{"formula": "molybdenum platinum silicide (MoPt2Si3)", "sg": "Pmc2_1, #26", "case": "(001) biaxial strain, ε = -1%", "xc": "DFT (PBEsol)", "atomic volume [A^3/atom]": 14.3, "measured": "unstrained MoPt2Si3 (Pmc21): volume 14.57 Å³/atom (293 K, diffraction)"}
{"formula": "intermetallic HfTa2", "sg": "Fd-3m, #227", "xc": "DFT (PBEsol)", "atomic volume [A^3/atom]": 19.4}
{"formula": "SnZrSe4", "sg": "I-4", "case": "+1% biaxial strain in the (001) plane", "xc": "DFT (PBE)", "atomic volume [A^3/atom]": 34.9}
{"formula": "BeSiN2", "sg": "P-6m2", "xc": "DFT (PBE)", "atomic volume [A^3/atom]": 9.7, "measured": "BeSiN2 (Pna21): volume 8.36 Å³/atom (diffraction)"}
{"formula": "linnaeite (Co3S4)", "xc": "PET-OMat-S (machine-learned potential)", "atomic volume [A^3/atom]": 14.3, "measured": "volume 14.91 Å³/atom (diffraction)"}
{"formula": "PbSc2B2O7", "sg": "R32", "case": "-2% uniaxial strain along [0001]", "xc": "DFT (PBE)", "atomic volume [A^3/atom]": 17.0}
{"formula": "B1 SrSe", "xc": "DFT (PBE)", "atomic volume [A^3/atom]": 31.4, "measured": "volume 30.23 Å³/atom (diffraction)"}
{"formula": "MgS", "sg": "P63mc", "xc": "DFT (r2SCAN)", "atomic volume [A^3/atom]": 22.6, "measured": "MgS (Fm-3m): volume 17.61 Å³/atom (diffraction)"}
{"formula": "magnesium cobalt oxide (MgCoO2)", "sg": "R-3m, #166", "xc": "DFT (PBE)", "atomic volume [A^3/atom]": 9.5}
{"formula": "scandium indium aluminum nitride (Sc2In2AlN5)", "sg": "R3m, #160", "case": "(0001) biaxial strain, ε = -0.8%", "xc": "DFT (PBEsol)", "atomic volume [A^3/atom]": 11.0}
{"formula": "cubic perovskite LaAlO3", "xc": "DFT (PBE)", "atomic volume [A^3/atom]": 11.1, "measured": "volume 11.08 Å³/atom (diffraction)"}
{"formula": "CsCl-type AlPd", "xc": "MEAM (force field)", "atomic volume [A^3/atom]": 13.2}
{"formula": "intermetallic Ni3Cu3Sn2", "sg": "Pmm2, #25", "case": "(100) biaxial strain, ε = +1%", "xc": "PET-OMat-S (machine-learned potential)", "atomic volume [A^3/atom]": 13.7}
{"formula": "hafnium molybdenum oxide (HfMoO5)", "sg": "Pm, #6", "case": "pressurized to 2.5 GPa", "xc": "DFT (PBE)", "atomic volume [A^3/atom]": 13.2}
{"formula": "hafnium zirconium nitride (HfZrN2)", "sg": "R-3m, #166", "case": "(0001) biaxial strain, ε = -0.75%", "xc": "DFT (PBEsol)", "atomic volume [A^3/atom]": 11.5}
{"formula": "B2 MgSc", "case": "+1.6% uniaxial deformation along [110]", "xc": "PET-MAD-S 1.6 (machine-learned potential)", "atomic volume [A^3/atom]": 23.6}
{"formula": "lithium lead magnesium oxide (Li2Pb2Mg2O5)", "sg": "P-3m1, #164", "xc": "MACE-MPA-0 (machine-learned potential)", "atomic volume [A^3/atom]": 12.3}
{"formula": "beta-PtO2", "case": "(001) biaxial strain, ε = +2.4%", "xc": "DFT (PBE)", "atomic volume [A^3/atom]": 11.4}
{"formula": "WMo7", "sg": "P2/m", "case": "-2.4% biaxial strain in the (100) plane", "xc": "EAM (force field)", "atomic volume [A^3/atom]": 15.3}
{"formula": "GaIn2As2Sb", "sg": "P3m1, #156", "xc": "DFT (LDA)", "atomic volume [A^3/atom]": 27.7}
{"formula": "TeMoO6", "sg": "P4/mmm, #123", "case": "pressurized to 7.5 GPa", "xc": "DFT (PBEsol)", "atomic volume [A^3/atom]": 13.1}
{"formula": "cubic PbTiO3", "sg": "Pm-3m, #221", "case": "pressurized to 2.5 GPa", "xc": "DFT (PBE)", "atomic volume [A^3/atom]": 12.3, "measured": "PbTiO3 (P4mm) at ambient pressure: volume 12.68 Å³/atom (298 K, diffraction)"}
{"formula": "SiPbN2F2", "sg": "Cmmm, #65", "case": "pressurized to 2.5 GPa", "xc": "DFT (PBEsol)", "atomic volume [A^3/atom]": 11.5}
{"formula": "NaAuO2", "sg": "C2/m", "xc": "PET-OMat-S (machine-learned potential)", "atomic volume [A^3/atom]": 14.1}
{"formula": "3R-MoSSe", "sg": "R3m", "xc": "PBE+D3(BJ)", "atomic volume [A^3/atom]": 18.3}
{"formula": "aluminum gallium nitride (AlGaN2)", "sg": "P3m1, #156", "case": "(11-20) biaxial strain, ε = -1%", "xc": "r2SCAN+rVV10", "atomic volume [A^3/atom]": 10.7}
{"formula": "In3PSb2", "sg": "I-4m2, #119", "case": "(001) biaxial strain, ε = +1.5%", "xc": "PBE+D3(BJ)", "atomic volume [A^3/atom]": 32.4}
{"formula": "intermetallic Y2AgGa", "sg": "P4/mmm, #123", "case": "pressurized to 1.5 GPa", "xc": "PET-OMat-S (machine-learned potential)", "atomic volume [A^3/atom]": 23.0}
{"formula": "magnesium zinc oxide (MgZn3O4)", "sg": "P3m1, #156", "case": "(10-10) biaxial strain, ε = -1%", "xc": "DFT (PBEsol)", "atomic volume [A^3/atom]": 11.8}
{"formula": "Pb2ZrNbO6", "sg": "P4/mmm", "xc": "DFT (PBEsol)", "atomic volume [A^3/atom]": 13.7}
{"formula": "In4PAs2Sb", "sg": "P3m1, #156", "case": "ordering with P3m1 symmetry, 10% of pairs unlike", "xc": "PET-MAD-S 1.6+D3(BJ) (machine-learned potential)", "atomic volume [A^3/atom]": 28.8}
{"formula": "cubic perovskite CsCdCl3", "xc": "PET-OMat-S (machine-learned potential)", "atomic volume [A^3/atom]": 30.3, "measured": "volume 28.12 Å³/atom (diffraction)"}